DFT results

Sr3Cr2TiO9 (C2) by r²SCAN+U → volume 11.4 Å³ per atom
Tl3PaU3S8 (R-3m) by r²SCAN+rVV10 → volume 28.6 Å³ per atom
intermetallic TaZn12 (#139) by r²SCAN → volume 14.1 Å³ per atom
holmium iron silicide HoFeSi (#129) by r²SCAN → volume 18.0 Å³ per atom
intermetallic RhPt4 (#166) by r²SCAN → volume 15.1 Å³ per atom
Cs2PtBr2F4 (#139) by r²SCAN+rVV10 → volume 23.2 Å³ per atom
MnPd9Sb2 (P4/mmm) by r²SCAN → volume 15.8 Å³ per atom
intermetallic Nb3Fe8Pt (#160) by r²SCAN → volume 13.3 Å³ per atom
Ca2ZrSnO6 (R3) by r²SCAN → volume 12.9 Å³ per atom
intermetallic LaYPd2 (#11) by r²SCAN → volume 23.9 Å³ per atom
Ag12Te6Se (R-3) by r²SCAN → volume 23.6 Å³ per atom
intermetallic Ti5RhGa2 (#139) by r²SCAN → volume 15.6 Å³ per atom
thallium manganese vanadium telluride Tl2Mn2VTe6 (#12) by r²SCAN+rVV10 → volume 29.5 Å³ per atom
K3MnH6 (Fm-3m) by r²SCAN → volume 14.5 Å³ per atom
lanthanum aluminum selenide La5AlSe4 (#87) by r²SCAN+rVV10 → volume 29.1 Å³ per atom
intermetallic MgCoCu (#74) by r²SCAN → volume 13.8 Å³ per atom
intermetallic Ca4RhPt (#15) by r²SCAN → volume 26.9 Å³ per atom
intermetallic V3Rh4Cu (#51) by r²SCAN → volume 13.3 Å³ per atom
SrLaI5 (P21/m) by r²SCAN+rVV10 → volume 42.5 Å³ per atom
Ni3Cu2Ga2 (C2/m) by r²SCAN → volume 11.7 Å³ per atom
Fe3Pa(BO3)4 (P1) by r²SCAN+U → volume 10.3 Å³ per atom
V4GaC2 (Cmcm) by r²SCAN → volume 11.2 Å³ per atom
intermetallic V6CrFe (#12) by r²SCAN → volume 12.8 Å³ per atom
RbSO2F (P21/m) by r²SCAN → volume 19.2 Å³ per atom [measured: volume = 19.46 Å³/atom (diffraction)]